Calculated properties

HISS run on Ca2Au3Si in R-3m finished: volume per atom = 20.2 Å³/atom
WC run on orthorhombic SnSr in Cmcm finished: calculated band gap = 0.00 eV
PET-MAD-S 1.6 (machine-learned potential) run on In6BAs7 in R3m finished: isotropic shear modulus μ (Hill approximation) = 23.89 GPa, Young's modulus (Voigt–Reuss–Hill average) = 63.09 GPa, elastic stiffness c11 = 85.73 GPa, elastic stiffness c12 = 46.97 GPa, elastic stiffness c13 = 34.50 GPa, elastic stiffness c33 = 125.8 GPa
optB88-vdW run on rhombohedral Ni3IrTi2 in R-3m (remark: doubtful: it includes the strain energy of another functional's geometry) finished: E_f = -0.47 eV per atom
r2SCAN+rVV10 run on orthorhombic tridymite (silica) in C222_1, +0.5% biaxial strain in the (001) plane finished: E(ε) − E(0) = 0.155 meV/atom, mean in-plane stress (negative in compression) = 0.346 GPa
DFT-PBEsol run on rhombohedral B5P3NSb in R3m finished: E_f = 0.01 eV per atom
r2SCAN+rVV10 run on tetragonal Pb3SrO4 in I4mm finished: crystallographic density Dx = 8.377 g/cm^3, ⟨dNN⟩ = 2.322 Å, unit-cell parameter a = 5.829 Å, mean interatomic distance between lead and its 4 nearest neighbouring atoms = 2.314 Å, mean interatomic distance between strontium and its 4 nearest neighbouring atoms = 2.415 Å
DFT (LDA) run on orthorhombic Sn2Ge4SiC in Fmm2 (remark: doubtful: the cell and its end members may not have kept one structure) finished: enthalpy of mixing ΔH_mix from the Pmm2 end members SnGe2C and SnGe2Si = -24.17 meV/atom
DFT-HSE06 run on trigonal VZrTaN3 in P3 finished: N(E) within ~0.4 eV of EF = 0.226 states/eV per atom
DFT-PBEsol run on rhombohedral Zn4Cd3S7 in R3m finished: CBM effective mass = 0.14 mₑ
PET-OMAD-S (machine-learned potential) run on orthorhombic AgCuRu2 in Pmmm finished: bulk elastic modulus = 196 GPa
GLLB-SC run on orthorhombic MgCa2PAs in Cmc2_1 finished: calculated band gap = 2.80 eV
DFT-PBEsol run on Mg2ZnCdO4 in I-4 finished: lowest optical phonon frequency at Γ (imaginary shown as negative) = 118.8 cm-1, orientationally averaged electronic relative permittivity εr,∞ = 4.157, mean long-wavelength refractive index = 2.039, double refraction (ne − no) = 0.013
DFT-r2SCAN run on trigonal AlGa5PAs5 in P3m1 finished: volume per atom = 22.3 Å³/atom
AM05 run on trigonal CdAgLaSb2 in P3m1, at 2 GPa finished: calculated min. direct gap = 0.546 eV
DFT-HSE06 run on orthorhombic Sn2Cu in Pnnm, on the lattice of AuSn2 (remark: without LO-TO splitting) finished: ω_max(Γ) = 164 cm-1
DFT-HSE06 run on rhombohedral Al2Ga2NSb3 in R3m finished: volume per atom = 24.5 Å³/atom
N12 run on Ni6SnAs in P4/mmm finished: calculated band gap = 0.00 eV
DFT-r2SCAN run on orthorhombic Sr2CuO3 (distrontium cuprate) in Immm finished: volume per atom = 14.5 Å³/atom; vs experiment: volume 14.54 Å³/atom (diffraction)
MS1 run on cubic NiRhMo6 in Pm-3 finished: volume per atom = 14.7 Å³/atom
DFT-r2SCAN run on cubic AuSbSn in F-43m finished: bulk elastic modulus = 74 GPa
BEEF-vdW run on orthorhombic Pt2Rh3Ca2B4 in Fmmm finished: volume per atom = 14.4 Å³/atom
DFT-PBEsol run on tetragonal AlHfSe in P4/nmm (remark: without LO-TO splitting) finished: ω_max(Γ) = 403 cm-1
DFT-r2SCAN run on orthorhombic Co2Ru2YLaB4 in C222, +1.5% uniaxial strain along [100] finished: volume per atom = 14.0 Å³/atom